First-principles data

Within DFT (r2SCAN), NaVO(PO4) [Cmme] is found to have a maximum local magnetic moment of 0.69 μB, a μ<sub>0M</sub> of 0.00 T and a ferromagnetic stabilization energy relative to the lowest competing magnetic order of -1 meV per magnetic atom. orthorhombic Na<sub>2</sub>AuBi [Cmcm] was studied in r2SCAN+rVV10, where its formation energy from the elements equals -0.43 eV per atom. Within DFT (PBE), hexagonal CuBe<sub>3</sub> [P6<sub>3</sub>/mmc] is found to have a formation energy from the elements of -0.06 eV per atom. Within DFT (r2SCAN), tetragonal Fe<sub>2</sub>Ni<sub>5</sub>Si [P4/mmm] is found to have a K<sub>0</sub> of 212 GPa. Within r2SCAN+D4 with independent particles and HSE06's gap, at 589 nm, orthorhombic AuBr [Cmcm] (gap: HSE06, wavelength: 589, thickness: 500) is found to have a n at 589 nm (for ħω < direct E<sub>g</sub>) of 2.32 and a birefringence Δn at 589 nm for a photon energy below the direct gap of 0.585. NbNi3Zn2Sb3 [Imm2] was studied in DFT (PBE), where its formation energy from the elements equals -0.26 eV per atom. trigonal CaMnTe<sub>2</sub> [P3m1] was studied in DFT (r2SCAN), where its cell volume per atom equals 32.7 Å^3/atom. Within DFT (r2SCAN), monoclinic Li<sub>4</sub>SiS<sub>4</sub> [C2/c] is found to have a formation energy from the elements of -1.29 eV per atom. Within r2SCAN+U, trigonal SrCo<sub>3</sub>O<sub>6</sub> [P-31c] is found to have a formation energy from the elements of -1.61 eV per atom. In experiments on CaB2O4 (Pccn), the volume is 10.35 Å³/atom (diffraction). Within DFT (r2SCAN), monoclinic CaB<sub>2</sub>O<sub>4</sub> [C2] (non-spin-polarized) is found to have a cell volume per atom of 9.0 Å^3/atom. Within PBE0, cubic MgZrF<sub>6</sub> is found to have a computed energy band gap of 10.02 eV. hexagonal CsLuOF<sub>2</sub> [P6<sub>3</sub>/mmc] (non-spin-polarized) was studied in hybrid DFT (HSE06), where its computed direct band gap equals 5.69 eV and its density ρ equals 5.97 g/cm^3. BiGaO3 [Cm] was studied in hybrid DFT (HSE06), where its computed direct band gap equals 4.01 eV. CuZn2Al [R-3m] was studied in DFT (r2SCAN), where its net spin moment equals 0.00 μ_B/atom. Within r2SCAN+rVV10, MoP3S2 [R-3m] is found to have a shear elastic modulus of 26 GPa and a modulus of elasticity of 66 GPa. Within DFT (r2SCAN), Na3AgC4 [R-3m] is found to have a density ρ of 2.50 g/cm^3, an energy above the lowest-energy combination of other phases of 313 meV/atom and a cohesion energy of 4.27 eV per atom. Within hybrid DFT (HSE06), orthorhombic LiAuSe [Fddd] is found to have a computed direct band gap of 2.47 eV. LiAlS2 [R-3m] was studied in r2SCANh, where its formation energy from the elements equals -1.43 eV per atom. rhombohedral Cs<sub>2</sub>SiTe<sub>3</sub>O<sub>12</sub> [R-3m] was studied in DFT (r2SCAN), where its cell volume per atom equals 13.6 Å^3/atom. Nb2VAlB8 [P6/mmm] was studied in DFT (r2SCAN), where its density ρ equals 5.57 g/cm^3, its cohesion energy equals 6.46 eV per atom and its density of states at the Fermi level equals 0.28 per eV per atom. CsKPd [Pnma] was studied in DFT (PBE), where its density ρ equals 3.72 g/cm^3, its energy above the lowest-energy combination of other phases equals 55 meV/atom and its cohesion energy equals 1.71 eV per atom. Ta<sub>2</sub>GaC MAX phase was studied in DFT (r2SCAN), where its K<sub>0</sub> equals 211 GPa. Within r2SCAN+rVV10, triclinic AgSe<sub>2</sub>Cl<sub>6</sub> [P-1] is found to have a computed energy band gap of 0.23 eV. orthorhombic TlFeS<sub>2</sub> [Ima2] (transition: Néel) was studied in r2SCAN linear response, where its linear-response Curie–Weiss temperature Θ<sub>CW</sub> equals -1553 K, its linear-response magnon bandwidth W equals 204 meV and its linear-response magnon speed equals 72.3 km/s. tetragonal BaCu<sub>2</sub>O<sub>3</sub> [I4<sub>1</sub>/amd] was studied in PBEsol+DMFT at 600 K, paramagnetic, where its maximum DMFT instantaneous local moment √⟨m_z²⟩ equals 0.92 μB and its largest dynamically screened local magnetic moment along a single axis in the paramagnetic phase (DMFT) equals 0.8 μB. Within r2SCAN+rVV10, orthorhombic K<sub>4</sub>PtSe<sub>5</sub> [Pmm2] (non-spin-polarized) is found to have a computed direct band gap of 1.52 eV. monoclinic Nd<sub>2</sub>CoCrO<sub>6</sub> [P2<sub>1</sub>/c] was studied in DFT (r2SCAN), where its cell volume per atom equals 11.2 Å^3/atom. Within DD-r2SCANH with spin-orbit coupling, ilmenite-type ZnTiO3 [R-3] is found to have a difference between the lowest direct and fundamental band gaps (E<sub>dir</sub> − E<sub>g</sub>) in DD-r2SCANH of 0.02 eV. Within r2SCAN+rVV10, PdClF [P21] is found to have a density ρ of 4.96 g/cm^3, an energy above the lowest-energy combination of other phases of 34 meV/atom and a cohesion energy of 3.25 eV per atom. Within DFT (r2SCAN), Mn9Cu2Al5 [I4/mmm] is found to have a maximum local magnetic moment of 3.49 μB, a μ<sub>0M</sub> of 0.16 T, a magnitude of the spin polarisation P at the Fermi energy of 15 % and a ferromagnetic stabilization energy relative to the lowest competing magnetic order of -120 meV per magnetic atom. orthorhombic MnCrCl<sub>4</sub> [Fdd2] was studied in DFT (r2SCAN), where its density ρ equals 3.07 g/cm^3, its energy above the lowest-energy combination of other phases equals 19 meV/atom and its cohesion energy equals 3.48 eV per atom. Within DD-RSH-CAM with spin-orbit coupling, tetragonal MgIn<sub>2</sub>Te<sub>4</sub> [I-4] is found to have a computed difference between the lowest direct and fundamental band gaps (E<sub>dir</sub> − E<sub>g</sub>) in DD-RSH-CAM of 0.00 eV.